First-principles data

Calculations on a 2D form of magnesium bromide (MgBr₂) with r²SCAN (remark: without LO-TO splitting) yield a highest zone-center phonon of 338 cm⁻¹.
With PET-MAD-S 1.6 (machine-learned potential), we obtain for nickeline (NiAs) (space group P63/mmc) (remark: without LO-TO splitting) a highest zone-center phonon of 295 cm⁻¹.
Calculations on orthorhombic GeTiO₄ (space group Cmmm) with PBEsol (remark: without LO-TO splitting) yield a highest zone-center phonon of 799 cm⁻¹.
When AlN (F-43m) is measured, the highest zone-centre phonon is 646 cm⁻¹ (film, infrared spectroscopic ellipsometry). Calculations on hexagonal aluminum nitride (AlN) (space group P6₃/mmc) (-0.75% uniaxial strain along [11-20]) with PBE (remark: without LO-TO splitting) yield a highest zone-center phonon of 777 cm⁻¹.
In the lab, AlSb (F-43m) shows a highest zone-centre phonon of 319 cm⁻¹ (infrared reststrahlen reflectivity). With PBEsol, we obtain for wurtzite AlSb (remark: without LO-TO splitting) a highest zone-center phonon of 320 cm⁻¹.
Experimentally, unstrained Sb (R-3m) has a highest zone-centre phonon of 155.8 cm⁻¹ (single crystal, 7 K, femtosecond pump-probe reflectivity). With PBE, we obtain for gray antimony (Sb) (-2% biaxial strain in the (0001) plane) (remark: without LO-TO splitting) a highest zone-center phonon of 146 cm⁻¹.
Calculations on NaOH (space group P21/m) with PBE+D3(BJ) (remark: without LO-TO splitting) yield a highest zone-center phonon of 3688 cm⁻¹.
Calculations on trigonal beryllium zinc oxide (BeZnO₂) (space group P3m1) (+0.75% biaxial strain in the (0001) plane) with PBE (remark: without LO-TO splitting) yield a highest zone-center phonon of 819 cm⁻¹.
With PBE+U+D3(BJ), we obtain for trigonal copper indium gallium oxide (Cu₂InGaO₄) (space group P3̄m1) (remark: without LO-TO splitting) a highest zone-center phonon of 703 cm⁻¹.
With PBEsol, we obtain for PtIn4 (space group Im-3m) (remark: without LO-TO splitting) a highest zone-center phonon of 199 cm⁻¹.
With SevenNet-0 (machine-learned potential), we obtain for rhombohedral lanthanum yttrium aluminum oxide (LaYAl₂O₆) (space group R32) (remark: without LO-TO splitting) a highest zone-center phonon of 728 cm⁻¹.
Calculations on tetragonal barium palladium phosphide (BaPd₂P₂) (space group P4/mmm) (at 0.5 GPa) with PBE (remark: without LO-TO splitting) yield a highest zone-center phonon of 327 cm⁻¹.
Calculations on Pd2Si (space group P-62m) (at 7.5 GPa) with PBEsol (remark: without LO-TO splitting) yield a highest zone-center phonon of 393 cm⁻¹.
With PET-MAD-S 1.6 (machine-learned potential), we obtain for trigonal InGaPSb (space group P3m1) (+1% biaxial strain in the (0001) plane) (remark: without LO-TO splitting) a highest zone-center phonon of 304 cm⁻¹.
With PET-MAD-S 1.6 (machine-learned potential), we obtain for rhombohedral Ge₉Sn (space group R3m) (remark: without LO-TO splitting) a highest zone-center phonon of 281 cm⁻¹.
With PBEsol+D3, we obtain for tetragonal Cd₅S₂Se₂Te (space group I4̄m2) (-4.5% uniaxial strain along [001]) (remark: without LO-TO splitting) a highest zone-center phonon of 307 cm⁻¹.